r²SCAN run on monoclinic HfZrS₂Te₂ (space group Pm, No. 6) (remark: doubtful: it includes the strain energy of another functional's geometry) finished: E_f = -1.41 eV atom⁻¹
HSE run on monoclinic hafnium platinum sulfide HfPtS₄ (space group P2/m, No. 10), 2D form, 3 layers (remark: doubtful: the cells may differ in a second way, such as a distortion that only some of them made, so their differences needn't come from the stated change) finished: calculated electronic band gap = 1.54 eV
GGA-PBEsol run on tetragonal intermetallic KIn₂Ga₂ (space group I4/mmm, No. 139), neutral gallium on the indium site, 25-atom cell, from the pure elements finished: energy of formation = 0.06 eV
WC run on hexagonal Cs₂TiPCl (space group P6̄m2, No. 187) finished: magnetization M = 0.38 μB per atom
PBE0@PBE run on trigonal magnesium zinc oxide MgZnO₂(112̄0) surface (space group P3m1, No. 156), 8.2 Å film finished: electron affinity χ = 2.94 eV
GGA-PBE run on bcc Fe(001) surface (space group Im3̄m, No. 229), 14.2 Å film (remark: doubtful) finished: DOS within ~0.2 eV of EF = 1.111 states/eV per atom
HSEsol run on WSSe (space group P-3m1), sheet, 4 layers finished: calculated electronic band gap = 1.32 eV; vs measured: WSSe (P3m1): optical gap = 1.84 eV (film, 1 layer, photoluminescence band centre)
GGA-PBEsol run on trigonal Hf₂MoSiC₄ (space group P3m1, No. 156), antimony substituting for hafnium (site 1 of 2), 1 in 8 finished: unit cell dimension a = 3.364 Å, lattice parameter c = 11.04 Å, mean dopant-site bond length (CN = 4) = 2.187 Å, volume change per atom = 0.140 %
HSE run on MoPBr, 2D form (remark: doubtful) finished: ionisation energy = 3.71 eV
r²SCAN run on orthorhombic Cs₂HgGeCl₆ (space group Amm2, No. 38), neutral cesium vacancy, 30-atom cell, from the pure elements (remark: doubtful: it includes the strain energy of another functional's geometry) finished: energy of formation = 4.42 eV
r²SCAN run on cubic aluminum gallium nitride AlGa₃N₄ (space group P4̄3m, No. 215), boron substituting for aluminum, 1 in 4 finished: unit cell dimension a = 4.424 Å, mean dopant-site bond length (CN = 4) = 1.653 Å, volume change per atom = -3.123 %
HSE run on trigonal indium gallium arsenide InGaAs₂(112̄0) surface (space group P3m1, No. 156), 8.3 Å film finished: ionisation energy = 5.50 eV
LDA run on In₃AlGa₂S₃Se₃, 2D form (remark: doubtful) finished: ionisation energy = 6.03 eV
RPBE run on rhombohedral manganese sulfide MnS (space group R3̄m, No. 166), iron substituting for manganese, 1 in 14 finished: total magnetization of the cell = 1 μB, maximum local spin moment = 4.068 μB
PET-MAD-S 1.6 (machine-learned potential) run on zinc-blende BeTe finished: volume = 22.7 Å³/atom
r²SCAN run on trigonal yttrium indium nitride YInN₂ (space group P3m1, No. 156) finished: calculated electronic band gap = 1.00 eV
GGA-PBEsol run on orthorhombic tantalum niobium nitride TaNbN₂ (space group Imm2, No. 44) finished: unit cell dimension a = 2.930 Å, length of lattice vector b = 5.730 Å, lattice parameter c = 5.074 Å, crystal density = 11.77 g/cm3, mean nearest-neighbour (NN) spacing = 2.215 Å, shortest interatomic contact = 2.215 Å
PET-OMat-S (machine-learned potential) run on rhombohedral In₄NPAs₂(112̄0) surface (space group R3m, No. 160), 6.1 Å film finished: surface formation energy = 0.44 J m-2
rigid-ion Morse (force field) run on rhombohedral cobalt titanium oxide CoTiO₃(0001) surface (space group R3̄, No. 148), 18.4 Å film finished: surface formation energy = 0.98 J m-2
GGA-PBEsol run on cubic intermetallic MnCoSn₂ (space group Fm3̄m, No. 225), lead substituting for tin, 12.5% Pb (remark: not the ground state) finished: DOS within ~0.4 eV of EF = 1.057 states/eV per atom, electron spin polarization in an energy window around EF = -51.39 %, total magnetization of the cell = 13.07 μB, maximum local spin moment = 2.873 μB
GGA-PBE run on monoclinic HfZr₃C₂N₂ (space group C2, No. 5) finished: crystal density = 8.383 g/cm3, mean nearest-neighbour (NN) spacing = 2.305 Å, mean nearest-neighbour (NN) distance of nitrogen for a coordination number of 6 = 2.327 Å, mean nearest-neighbour (NN) distance of carbon for a coordination number of 6 = 2.313 Å
GGA-PBE run on hcp Cu(0001) surface, 10.6 Å film finished: DOS within ~0.2 eV of EF = 0.350 states/eV per atom
TPSS run on tetragonal intermetallic Ca₂Pb₃Sn₃ (space group P4̄m2, No. 115), yttrium substituting for calcium (next to 4 Pb and 8 Sn), 25% Y (remark: doubtful) finished: DOS within ~0.4 eV of EF = 0.469 states/eV per atom
PET-OMAD-S (machine-learned potential) run on rutile MoO₂(001) surface (space group P4₂/mnm, No. 136), 5.4 Å film finished: surface formation energy = 1.38 J m-2
GGA-PBE run on tetragonal intermetallic CoRhAl₂(110) surface (space group P4/mmm, No. 123), 8.3 Å film finished: surface formation energy = 1.97 J m-2
GGA-PBE run on Sn2S3Se, neutral Se-on-S antisite (site 1 of 3) in a sheet, 36-atom cell finished: electron affinity χ = 5.20 eV
GGA-PBE run on Li4Br3Cl (space group Pm-3m) finished: calculated largest energy gap near the Fermi level = 5.205 eV, calculated E_LUMO − E_HOMO = 5.205 eV
PET-OMat-S (machine-learned potential) run on TiCo4Al (space group F-43m), In substituting for Al, 1 in 4 finished: substitution energy E_sub = 0.93 eV
GGA-PBE run on cubic tin silicide SnSi₇ (space group P4̄3m, No. 215) finished: bulk modulus B = 79 GPa
GGA-PBE run on tetragonal ReSTe (space group I4̄m2, No. 119), neutral sulfur vacancy, 24-atom cell finished: average outward relaxation of the first-neighbor shell around the defect = -0.025 Å, maximum host-atom displacement Δr_max = 0.059 Å
GGA-PBEsol run on In2Ga3As3N2 (space group C2) finished: bulk modulus B = 90 GPa
PBE+D3(BJ) run on MgZnCl4 (space group P2/m), neutral Zn vacancy, 24-atom cell finished: total magnetization of the cell = 2 μB, maximum local spin moment = 0.164 μB